Within vdW-DF-cx, the AgGaSeTe (010) surface (space group Cc) (thickness t = 12.9 Å) is found to have an E_vac − E_VBM of 5.25 eV.

Within GGA-PBE, a sheet of Janus PtSSe (space group P3m1) (1 layer) (remark: doubtful) is found to have an E_vac − E_VBM of 6.34 eV.

Within SCAN, the ordered CdSe0.5Te0.5 (11-20) surface (space group P3m1) (thickness t = 6.7 Å) is found to have an E_vac − E_VBM of 5.83 eV.

An isolated sheet of SnGe3S2Se6 was studied in PBEsol+D3 (remark: doubtful), where its E_vac − E_VBM equals 5.54 eV.

Within PBE+D3(BJ), an isolated sheet of cadmium dichloride (CdCl2) (space group R-3m) (2 monolayers) is found to have an E_vac − E_VBM of 7.98 eV.

Within AM05, an isolated sheet of ScSbSe2Te (space group R3m) (1 ML) (remark: doubtful) is found to have an E_vac − E_VBM of 5.93 eV.

the Sc2GaN3 (10-10) surface (space group P-3m1) (thickness t = 10.9 Å) was studied in PW91, where its E_vac − E_VBM equals 4.08 eV.

The (11-20) surface of InGaAlP3 (space group P3m1) (7.9 Å film) was studied in GGA-PBEsol, where its E_vac − E_VBM equals 5.47 eV.

The (10-10) surface of CsRbCl2 (space group P-3m1) (16.0 Å film) was studied in PW91, where its E_vac − E_VBM equals 6.31 eV.

Experimentally, MoS2 (2H monolayer, P63/mmc) has an ionisation energy of 6.02 eV (monolayer, UPS). A sheet of 3R-MoS2 (space group R3m) (2 layers) was studied in vdW-DF2, where its E_vac − E_VBM equals 5.84 eV.

The (010) surface of SnSiO4 (space group Cmmm) (12.9 Å film) was studied in GGA-PBEsol, where its E_vac − E_VBM equals 7.32 eV.

Within r²SCAN, a sheet of HfSSe (space group P3m1) (2 layers) (remark: doubtful) is found to have an E_vac − E_VBM of 6.05 eV.